## BaSr2Mn2Si4O14 in C2
r2SCAN meta-GGA results
mean distance from Mn to its 2 nearest neighbours: 1.870 Å

## KTl in Cmce, neutral vacancy on the potassium sublattice (V_K) (next to 6 K and 4 Tl), calculated in a cell of 24 atoms
ωB97X results
remark: doubtful
calculated widest gap near the Fermi level: 2.965 eV
calculated gap between filled and empty levels: 2.965 eV

## I6MnSbTl in P312, neutral lithium interstitial (Li_i), calculated in a cell of 27 atoms
WC results
net spin moment of the cell: 14.05 μB
largest spin moment on one atom: 4.210 μB

## RuZn4 in I4/m, (110) surface, 8.8 Å film
r2SCAN meta-GGA results
work function: 3.53 eV

## Al2Ge2O7 in P2_1/c
rigid-ion Morse (force field) results
remark: without LO-TO splitting
highest zone-center phonon frequency: 1080 cm⁻¹

## theta-tantalum(III) nitride, substitutional chlorine on the nitrogen site (Cl_N), 1/18 substitution
HISS results
density of states within about 0.4 eV of the Fermi level: 0.110 states/eV per atom

## Al2CoFe4 in R-3m
HSE06 hybrid DFT results
density of states within about 0.4 eV of the Fermi level: 0.414 states/eV per atom
spin polarisation near the Fermi level: -42.77 %
largest spin moment on one atom: 2.949 μB

## In4Sc2Ag5Pd in I4mm
OFR2 results
remark: doubtful: it includes the strain energy of another functional's geometry
energy of mixing from In2ScPd3 and In2ScAg3 in the P4/mmm structure: -12.31 meV/atom

## MnCo2Ge in Fm-3m, Ta substituting for Ge, 12.5% Ta
GGA-PBEsol results
lattice constant a: 5.687 Å
mean distance from the doped site to its 8 nearest neighbours: 2.485 Å
change in volume per atom: 1.811 %

## AgCuIn2Se8Sn2 in Imm2
HSE06 hybrid DFT results
density: 5.980 g/cm³
mean distance to the nearest neighbour: 2.591 Å
lattice constant a: 7.933 Å
lattice constant b: 7.942 Å
lattice constant c: 11.20 Å
mean distance from Cu to its 4 nearest neighbours: 2.520 Å

## Ca4PbTe5 in I4/mmm, (110) surface, 9.5 Å film
vdW-DF3-opt2 results
electron affinity: 3.50 eV

## Ag3Zr2 in I4/mmm, substitutional vanadium on the zirconium site, 1/10 substitution
r²SCAN+D3(BJ) results
density of states within about 0.4 eV of the Fermi level: 0.492 states/eV per atom
spin polarisation near the Fermi level: 11.26 %
net spin moment of the cell: 1.501 μB
largest spin moment on one atom: 2.354 μB

## NbPd3Zr4 in P4/mmm, (110) face, film 4.8 angstroms in thickness
HSE06 hybrid DFT results
density of states within about 0.2 eV of the Fermi level: 0.827 states/eV per atom

## AuHg2InS4 in Pmn2_1
r²SCAN+D3(BJ)+SOC results
remark: doubtful: it includes the strain energy of another functional's geometry
formation energy: -0.37 eV per atom

## Ca2S6Y3 in C2/m, substitutional chlorine on the sulfur site (Cl_S) (site 2 of 2), 1/18 substitution
HSE06 hybrid DFT results
substitution energy: 1.08 eV

## niobium(IV) sulfide in R-3m
r²SCAN+D3(BJ) results
lattice constant a: 3.366 Å
lattice constant c: 18.06 Å
density: 4.413 g/cm³
mean distance to the nearest neighbour: 2.471 Å
mean spacing of the layers: 6.021 Å
expt.: NbS2 (R3m): density 4.54 g/cm³

## Heusler AlNbRu2, substitutional tin on the aluminum site (Sn_Al), 1/8 substitution
r2SCAN meta-GGA results
substitution energy: 1.72 eV

## KNaPdS2 in Cmc21
HSE06 hybrid DFT results
calculated band gap: 2.25 eV

## AuPd2V in R3m, (11-20) face, film 8.3 angstroms in thickness
HSE06 hybrid DFT results
remark: doubtful: it includes the strain energy of another functional's geometry
surface energy: 1.36 J/m²

## MgPt2SrZn in I-4m2, (100) face, film 8.3 angstroms in thickness
r²SCAN+SOC results
work function: 3.49 eV

## rock-salt strontium polonide
HSE06 hybrid DFT results
lattice constant a: 6.847 Å
density: 6.137 g/cm³
mean distance to the nearest neighbour: 3.424 Å
mean distance from Sr to its 6 nearest neighbours: 3.424 Å
expt.: a = 6.796 Å, density 6.3 g/cm³ (halite type)

## CaCuO2 in Cmmm, (110) face, film 13.5 angstroms in thickness
HISS results
work function: 6.71 eV

## Al3Ga2 in R-3m
r²SCAN+SOC results
density of states within about 0.2 eV of the Fermi level: 0.356 states/eV per atom

## SrScP in P4/nmm, Cl substituting for P, 1 in 8
PET-OMat-S (machine-learned potential) results
substitution energy: 0.41 eV

## NiV in Pnma, substitutional gold on the nickel site (Au_Ni) (11-fold site), 1/16 substitution
GGA-PBEsol results
substitution energy: 0.86 eV

## TaNbVN3 in P3m1
HLE17 results
density of states within about 0.4 eV of the Fermi level: 0.216 states/eV per atom

## Li3AcAsP in C2/m
PET-OMat-S (machine-learned potential) results
volume: 19.8 Å³ per atom

## CuGeSr in P-6m2, (11-20) face, film 8.3 angstroms in thickness
r²SCAN+D3(BJ)+SOC results
density of states within about 0.2 eV of the Fermi level: 0.826 states/eV per atom

## AlAs5B2Ga2 in Cm, (010) face, film 5.6 angstroms in thickness
HSE06 hybrid DFT results
electron affinity: 4.78 eV

## V3W in Fm-3m, neutral vacancy on the vanadium sublattice (v_V) (next to 4 V and 4 W), calculated in a cell of 32 atoms
r²SCAN+SOC results
density of states within about 0.4 eV of the Fermi level: 1.247 states/eV per atom

## Co3Fe2Pd3 in P-4m2
BEEF-vdW results
density of states within about 0.4 eV of the Fermi level: 0.805 states/eV per atom
spin polarisation near the Fermi level: -62.58 %
largest spin moment on one atom: 2.995 μB

## SrTe4Y2 in Cmcm
HSE12 results
calculated band gap: 1.35 eV